PBE run on YP (001) surface (Fm-3m), 22.4 Å film finished: work function = 4.2 eV
HSE06+D3(BJ) run on In3PSb2 (010) surface (Imm2), 6.7 Å film finished: electron affinity = 4.3 eV
optB86b-vdW run on CaZn2Sb2 (10-11) surface (P-3m1), 13.8 Å film finished: calculated smallest direct gap = 0.422 eV [expt.: bulk CaZn2Sb2 (P-3m1): band gap = 0.26 eV (polycrystal, thermal gap from the Seebeck maximum)]
r2SCAN run on Pb5S3Se2 (11-20) surface (R-3m), 4.2 Å film finished: ionization potential = 4.9 eV
MACE-MPA-0 (machine-learned potential) run on BiSbSTe2 (Cm) finished: formation energy = -0.2 eV per atom
PBEsol run on Ga3P2As (010) surface (Imm2), 17.5 Å film finished: electron affinity = 4.3 eV
PBEsol run on β-NiS (11-20) surface, 4.7 Å film finished: work function = 5.2 eV
SevenNet-l3i5 (machine-learned potential) run on Sn2S3Se (Ima2), Sb_{Sn} center (next to 5 S and 1 Se), 1 in 8 finished: substitution energy = 0.7 eV
PBE+D3(BJ) run on SnO (Pmn21), sheet, 4 layers finished: hole mass (harmonic mean over directions) = 1.781 m_e
RPBE run on Fe2Co5, (100) film, about 8 Å thick ({310} on the underlying cubic axes), with Mn for the outermost Fe finished: work function = 3.4 eV
r2SCAN+D3(BJ)-ATM run on MgZn2Te3 (Pmm2), V_{Zn}⁰ center (site 2 of 3), 24-atom cell, from the pure elements (remark: doubtful: it includes the strain energy of another functional's geometry) finished: formation energy = 3.0 eV
MACE-MPA-0 (machine-learned potential) run on In2GaAl3P6 (P31m) finished: longitudinal speed of sound in a polycrystal = 6.253 km/s, transverse speed of sound in a polycrystal = 3.339 km/s, elastic Debye temperature = 392.4 K
r2SCAN run on VW2Si6 (Immm), (001) surface, 14.3 Å film (remark: doubtful: it includes the strain energy of another functional's geometry) finished: surface energy = 3.0 J/m²
PBE+D3(BJ) run on BiSbSeTe2 (R3m), 2D form, 3 layers finished: mean distance to the nearest neighbour = 3.010 Å, height between the outermost atoms = 26.89 Å, mean spacing of the layers = 9.872 Å
PBEsol run on zincblende SiGe (110) surface, 3.9 Å film, hydrogen-capped finished: calculated band gap = 2.1 eV [expt.: Si0.5Ge0.5 (alloy, amorphous): optical gap = 1.45 eV (film, hydrogenated a-Si,Ge:H, about 50 at.% Ge, glow discharge, Tauc plot)]
optB88-vdW run on MoGeSi (110) surface (I4mm), 4.6 Å film (remark: doubtful: it includes the strain energy of another functional's geometry) finished: surface energy = 1.9 J/m²
vdW-DF-C09 run on HfTiSi4 (010) surface (Amm2), 5.4 Å film finished: work function = 4.4 eV
LDA run on Ti2Ag (001) surface (I4/mmm), 17.9 Å film finished: work function = 4.3 eV
PBEsol run on VSnS4, 2D form finished: net magnetic moment = 0.1 μB per atom
PBE run on Pt, (111) thin film, about 9 Å thick, with Ru for the outermost Pt finished: work function = 5.3 eV
PET-MAD-S 1.6 (machine-learned potential) run on PbZnSSe (P63mc) finished: volume = 26 Å³ per atom
r2SCAN run on AgInSn (11-20) surface (P3m1), 6.9 Å film finished: work function = 4.1 eV
HSE06@PBE run on GeSi5 (P3m1) finished: calculated band gap = 1.1 eV
PBE run on GeSi2O6 (C2), neutral Ge vacancy, 36-atom cell, from the pure elements finished: formation energy = 12.4 eV
LDA run on bulk Janus 3R-MoSSe finished: calculated band gap = 0.6 eV [expt.: MoSSe (P3m1): optical gap = 1.78 eV (film, 1 layer, 0 K, photoluminescence of the neutral exciton)]
HSE06@PBE run on LaYO3 (11-20) surface (P3m1), 7.6 Å film finished: calculated band gap = 4.3 eV
PBEsol run on CsRbPt3S4 (110) surface (Fmm2), 5.5 Å film finished: mean distance to the nearest neighbour = 2.495 Å, distance between the film's outermost nuclei = 5.741 Å, shortest distance between two atoms = 2.213 Å
r2SCAN run on SrZn2AsSb (11-20) surface (P3m1), 6.5 Å film finished: calculated band gap = 0.9 eV
LDA run on MoN (P3m1) finished: density of states within about 0.4 eV of the Fermi level = 0.557 states/eV per atom
PBE run on W3MoN4 (Cm), V_{W}⁰ center (site 2 of 3), 24-atom cell finished: density of states within about 0.4 eV of the Fermi level = 0.421 states/eV per atom
r2SCAN+D4 run on InSe (R3m), 2D form, 1 layer finished: electron affinity = 4.2 eV [expt.: InSe (layered, R3m): electron affinity = 4.45 eV (few layers)]
r2SCAN+D3(BJ) run on InGaSeTe (R3m), 2D form, 3 layers finished: calculated smallest direct gap = 1.032 eV